strained cells' levels (r2SCAN, without spin-orbit coupling) run on Se3 Sn2 [Pnma], temperature: 300, bands: hse06, carriers: electrons, doping: 19 finished: deformation potential constant E_1 for electrons = 1.8 eV
r²SCAN run on Sr2Y2O5 [Pbam] finished: optical dielectric constant calculated with r2SCAN = 3.60
r²SCAN run on Se4 Sn3 Sr1 [Cmmm], (021) slab finished: specific surface energy = 0.2 J m⁻²
G0W0@r2SCAN run on Ga2 Ge1 Te1 [I-42d], gap: G0W0, wavelength: 248, thickness: 500 finished: computed G₀W₀ quasiparticle gap to which the spectrum is aligned = 1.18 eV
HSE06 run on Cd5 O1 Se4 [I-4m2] finished: computed band gap = 1.2 eV
r²SCAN run on Cu1 Ga3 Hf2 [Cm], (010) slab finished: workfunction = 4.4 eV
r²SCAN run on Ba2Ti6O13 [C2/m] finished: E_form = -3.4 eV/atom
r²SCAN run on Y3HfN4 [Cmmm] finished: average volume per atom = 14 Å³/atom
r2SCAN+rVV10 run on MoTe2O7 [P21/c] finished: computed Kane energy at the minimum direct band gap = 0.06 eV
r²SCAN run on Ce3 Ge1 O8 [I-42m], (103) slab finished: specific surface energy = 1.1 J m⁻²
phonons alone in r2SCAN, at 300 K run on Hf2 N3 Y1 [P-3m1] finished: electronic mean free path ℓ at T = 300 K calculated with r²SCAN = 7.1 nm
Meep, on r2SCAN run on H2 Hf2 Pd1 [I4/mmm] finished: extinction ratio of the wire-grid polariser at a wavelength of 365 nm = 19.5 dB, WGP transmission T (λ = 365 nm) = 67 %
anisotropic Eliashberg theory in r2SCAN run on Ca1 In4 Rh1 [Pmma] finished: anisotropic Eliashberg Tc with the r2SCAN functional (incl. SOC correction, if any) = 0.0 K
r²SCAN run on Y2Au2In [P4/mbm] finished: bulk modulus K = 89 GPa
phonons alone in PBEsol, with the spins held in order, at 300 K run on Co4 Fe3 [I4/mmm] finished: electron mean free path due to electron-phonon scattering at 300 K = 63.2 nm, intrinsic (phonon-limited) resistivity ρ at 300 K = 2.38 μΩ·cm
Boltzmann equation in r2SCAN run on ZnSiAsP [I212121] finished: relative coherence contribution to the lattice thermal conductivity at 300 K (BTE, r2SCAN) = 0.41 %, lattice thermal conductivity anisotropy ratio κ_max/κ_min at 300 K (BTE, r2SCAN) = 1.08, worst-direction phonon thermal conductivity k_ph at 300 K (Boltzmann transport, r2SCAN) = 19.17 W/m·K, average phonon linewidth-to-frequency ratio at 300 K from the Boltzmann transport equation with r2SCAN = 0.71 %, lattice thermal conductivity (κ_xx + κ_yy + κ_zz)/3 at 300 K (r2SCAN, BTE) = 20.04 W/m·K
DD-r2SCANH with spin-orbit coupling run on Bi1 I1 O2 Pb1 [I4mm] finished: computed band gap = 2.5 eV [measured: Bi1 I1 O2 Pb1 (alloy, I4/mmm): band gap = 2.2 eV (absorption edge in diffuse reflectance at ambient pressure)]
a calculation of effective masses (r2SCAN on HSE06's structure, without spin-orbit coupling) run on wurtzite LiBr [P6_3mc] finished: magnitude of the exchange splitting of the conduction band edge = 0.00 eV, splitting between the lowest and next conduction bands at the conduction band minimum = 2.02 eV, smallest energy separation to the next band among states near the valence band maximum = 0.00 eV, m_h* along the lightest direction = 1.07 m_0, highest hole effective mass in any crystal direction = 3.57 m_0, absolute VBM offset between spin channels = 0.00 eV
r²SCAN run on O4 Pd1 Pr2 [Cmce] finished: average volume per atom = 15 Å³/atom
r²SCAN run on ilmenite-type MnSnO3 finished: shear modulus = 54 GPa, elastic modulus (E) = 145 GPa
r²SCAN run on RbAlO2 [Fd-3m] finished: E_form = -2.8 eV/atom
Boltzmann equation in r2SCAN+U run on spinel Na2WO4 finished: coherence fraction κ_C/κ_L at 300 K (r2SCAN+U, BTE) = 12.39 %, lattice thermal conductivity anisotropy κ_max/κ_min at 300 K (r2SCAN+U, BTE) = 1.00, κ_lat along the lowest-conductivity axis (T = 300 K, BTE, r²SCAN+U) = 2.41 W/m·K, mean relative phonon linewidth at 300 K (BTE, r2SCAN+U) = 3.05 %, κ_l,avg (300 K, phonon BTE, r2SCAN+U) = 2.41 W/m·K
r2SCAN+rVV10 with independent particles and r2SCAN+rVV10's gap, at long wavelengths run on Al1 K1 Sb4 [Pnma], gap: own, wavelength: 589, thickness: 500 finished: index of refraction n(λ → ∞) at the independent-particle level = 3.54, independent-particle birefringence Δn in the long-wavelength limit = 0.360
r²SCAN run on alpha-SrTa2O6 finished: net magnetic moment μ = 0.0 μB per atom